Calculated properties

DFT (PBEsol) gives the magnesium lead tin sulfide MgPb3Sn2S6 [No. 156] (-0.5% biaxial strain in the (0001) plane) a calculated band gap of 0.00 eV.
vdW-DF predicts that nickel trialuminide [No. 47] (-1.6% biaxial strain in the (001) plane) (remark: without LO-TO splitting) has a top zone-centre optical mode of 338 cm⁻¹.
TASK predicts that V2MoTe6 [P-6m2] has a magnetization M of 0.22 Bohr magnetons per atom.
PBEsol+DMFT predicts that intermetallic Hf3VNi4 [No. 123] has a calculated band gap of 0.00 eV.
PET-OMat-S (machine-learned potential) gives InAl5PSb5 [P3m1] a Voigt–Reuss–Hill shear modulus of 26.25 GPa, an aggregate Young's modulus Y (VRH) of 66.80 GPa, an elastic modulus C11 of 86.39 GPa, an elastic modulus C12 of 30.94 GPa, an elastic modulus C13 of 26.56 GPa and an elastic modulus C33 of 100.0 GPa.
r2SCAN meta-GGA gives Ni6Cu2SnPb11 [Pm] a density of states within about 0.4 eV of the Fermi energy of 0.492 states/eV per atom.
DFT (PBEsol) predicts that CoAg2Cu [P4/mmm] (on the lattice of CoPt2Cu) has a K0 of 194 GPa.
DFT-LDA gives Cu2ZnSiTe4 [P1] (remark: doubtful: it includes the strain energy of another functional's geometry) a ΔE vs. I-42m order of 4.226 meV atom⁻¹.
rVV10 predicts that W4Te7S [No. 6] (+1.5% biaxial strain in the (001) plane) has an atomic volume of 26.4 A^3/atom.
r2SCAN meta-GGA predicts that WTiSn2Se8 [C2/m] (-0.5% biaxial strain in the (001) plane) (remark: doubtful: the average over energy may be far from the value at the Fermi level itself, and can even change the other way) has a density of states within about 0.4 eV of the Fermi energy of 0.455 states/eV per atom.
PET-OMat-S (machine-learned potential) gives the hafnium zirconium nitride HfZr2N [No. 71] (remark: without LO-TO splitting) a top zone-centre optical mode of 534 cm⁻¹.
r2SCAN meta-GGA gives the cesium calcium tin oxide Cs2CaSnO4 [No. 10] an E_form of -2.01 eV/atom.
HSE06+D3(BJ) gives C12H6Te6 [C2/c] a calculated min. direct gap of 1.542 eV and a directionally averaged hole effective mass (harmonic mean) of 0.889 m_e.
r2SCAN meta-GGA gives Sr2SnO4 [P42/ncm] (+1.2% biaxial strain in the (001) plane) an a-axis lattice constant of 5.850 Å, a lattice constant c of 12.42 Å, a crystallographic density Dx of 5.595 g/cm^3, a mean nearest-neighbour distance of 2.163 Å, a min. O–1NN distance of 2.050 Å and a first-shell O bond distance (max.) of 2.094 Å.
SevenNet-0 (machine-learned potential) predicts that ZnPtF6 [P-31c] has an atomic volume of 12.9 A^3/atom. Measurements on ZnPtF6 (R-3) find a volume of 12.37 Å³/atom (diffraction).
DFT-LDA gives B2 TiAu (at 5 GPa) a density of states within about 0.2 eV of the Fermi energy of 1.630 states/eV per atom, a ⟨vF⟩ of 2.857 10⁵ m/s and a largest atomic spin magnetic moment of 0.000 μB. Measurements on TiAu (Pmma) find an ordered moment of 0.15 μB (for Ti, at 2 K, by neutron diffraction, on a polycrystal).